First-principles data

Formula	Space group	System	experiment	Method	Result
WPt₄	I4/m	-1.2% biaxial strain in the (110) plane	-	r2SCAN	c-axis length 3.859 Å; density 21.18 g/cm³; average nearest-neighbour interatomic distance 2.723 Å; shortest Pt nearest-neighbour distance 2.720 Å; distance from Pt to its farthest first-shell neighbor 2.914 Å; ε_zz (z normal to the (110) plane) 1.386 %
MnFe2Zn3	Cmmm	-	-	PBEsol	volume 12 A^3/atom
Sr₂ScPt₄Ga₃	P4̄m2	-	-	SevenNet-l3i5 (machine-learned potential)	bulk modulus K 94 GPa
Hf₂V₂SSe₇	P3m1	-	-	HSE06+D3(BJ)	highest spin moment of any atom 1.459 μ_B
Ga₂Al₄P₃Sb₃	Pmm2	-	-	HSE06	calculated smallest direct gap 1.135 eV; energy difference ΔE with respect to the P4̄m2 arrangement having 22% dissimilar-atom pairs 0.535 meV/atom
wurtzite ZnTe	P63mc	-2.4% biaxial strain in the (10-10) plane, other dimensions held	ZnTe (P63mc): band gap = 2.3 eV (nanostructure, micro-photoluminescence of single nanowires at room temperature)	DD-r2SCANH	calculated E_gap 2.5 eV
Hf₃IrAu₂Al₃	P6̄2m	at 12 GPa	-	vdW-DF2	DOS within ~0.2 eV of E_F 0.485 states/eV per atom
LiVBr₄	P2/m	spins 120° spiral	-	r2SCAN+rVV10	net magnetization 0.0 Bohr magnetons per atom